{"compound": "InNi6V", "space_group": "#123", "method": "DFT (r2SCAN)", "volume [Å³ per atom]": 11.7}
{"compound": "1T-PdSe2", "system": "under uniaxial strain of +2% in the [0001] direction", "method": "OFR2", "volume [Å³ per atom]": 19.9, "lab value": "unstrained PdSe2 (Pbca): volume = 21.20 Å³/atom (diffraction)"}
{"compound": "AgRbCl2", "space_group": "#129", "method": "PET-OMat-S (machine-learned potential)", "remark": "doubtful: the cell is unstable against strain in DFT", "elastic constant C11 [GPa]": 7.44, "elastic constant C12 [GPa]": 34.75, "elastic constant C13 [GPa]": 10.20, "elastic constant C33 [GPa]": 32.02, "elastic constant C44 [GPa]": 3.77}
{"compound": "AlGaPBi", "space_group": "Cc", "method": "mBEEF", "mean electron effective mass [electron masses]": 0.06}
{"compound": "Hf2TiZr6Ag3", "space_group": "Cmmm", "system": "-1.5% biaxial strain in the (001) plane", "method": "DFT (r2SCAN)", "volume [Å³ per atom]": 20.7}
{"compound": "ZnTi2Hf", "space_group": "#123", "method": "DFT (PBEsol)", "lowest optical phonon at the zone centre (negative if imaginary) [cm⁻¹]": 145.8, "resistivity from phonons at 300 K (in the basal plane) [μΩ cm]": 48.55, "resistivity from phonons at 300 K (along c) [μΩ cm]": 53.10, "electron-phonon coupling constant λ": 0.388, "electrons' mean free path at 300 K [nm]": 3.712}
{"compound": "TiZrHf2N2", "space_group": "#38", "method": "DFT (r2SCAN)", "lattice constant a [Å]": 3.211, "lattice constant b [Å]": 7.532, "lattice constant c [Å]": 7.339, "density [g/cm³]": 9.807, "mean distance to the nearest neighbour [Å]": 2.166, "mean distance from Ti to its 3 nearest neighbours [Å]": 2.102}
{"compound": "CoMn", "space_group": "#51", "system": "biaxially strained by +1% in the (001) plane, cell otherwise fixed", "method": "MEAM (force field)", "remark": "without LO-TO splitting", "highest zone-center phonon frequency [cm⁻¹]": 239}
{"compound": "CuRbS", "space_group": "#63", "method": "DFT (r2SCAN)", "lowest optical phonon at the zone centre (negative if imaginary) [cm⁻¹]": 46.07, "mean electronic relative permittivity": 3.432, "long-wavelength refractive index (mean over directions)": 1.853}
{"compound": "MgTe", "space_group": "R-3m", "system": "+1% biaxial strain in the (0001) plane", "method": "MACE-MPA-0+D3(BJ) (machine-learned potential)", "energy relative to the unstrained cell [meV/atom]": 1.543, "mean in-plane stress, positive in tension [GPa]": 0.753}
{"compound": "In2Ba", "space_group": "#74", "method": "AM05", "volume [Å³ per atom]": 31.4}
{"compound": "Sr2SiO4", "space_group": "#139", "method": "DFT (PBEsol)", "lowest optical phonon at the zone centre (negative if imaginary) [cm⁻¹]": 145.2, "mean electronic relative permittivity": 3.846, "long-wavelength refractive index (mean over directions)": 1.961, "birefringence (extraordinary less ordinary index)": -0.011, "lab value": "Sr2SiO4 (phase not stated): refractive index = 1.732 (at 589 nm, middle principal value)"}